Calculated properties

Q: What does r2SCAN meta-GGA give for MgAg$_2$SiTe$_4$ (I$\bar{4}$)?
A: The atomic volume is 31.3 Å³/atom.

Q: What does DFT (PBEsol) give for scandium digermanide (Cmcm) (-1% biaxial strain parallel to (001))?
A: The atomic volume is 17.5 Å³/atom.

Q: What does SevenNet-0 (machine-learned potential) give for TaRhNi$_4$ (F$\bar{4}$3m) (-0.75% biaxial strain parallel to (001))?
A: The atomic volume is 12.2 Å³/atom.

Q: What does DFT (PBEsol) give for LaMnGe (P4/nmm)?
A: The atomic volume is 20.4 Å³/atom.

Task: estimate the r2SCAN+SOC result for Li$_2$BaTiO$_4$ (I$\bar{4}$2m).
Answer: atomic volume 13.3 Å³/atom

Task: estimate the HSE06 hybrid DFT result for Zr$_2$Sn (I4/mmm).
Answer: atomic volume 22.3 Å³/atom

Task: estimate the DFT-LDA result for In$_4$GaAs$_5$ (Imm2).
Answer: atomic volume 26.5 Å³/atom

Task: estimate the PET-OMat-S (machine-learned potential) result for RhZn2Al (I-4m2).
Answer: atomic volume 14.1 Å³/atom

Q: What does DFT (PBEsol) give for LiAg$_2$La$_3$O$_6$ (C2/m)?
A: The atomic volume is 18.6 Å³/atom.

Q: What does DFT-LDA give for Pt$_5$SnP (P4/mmm)?
A: The atomic volume is 15.5 Å³/atom.

Task: estimate the DFT (PBEsol) result for AgCuHgSnTe4 (I-4) (at 4 GPa).
Answer: atomic volume 29.0 Å³/atom

Task: estimate the WC result for carborundum (P4$_2$/mnm) (-0.8% biaxial strain parallel to (001)).
Answer: atomic volume 10.7 Å³/atom
Measurements on unstrained SiC (R3m) find a volume of 10.35 Å³/atom (diffraction).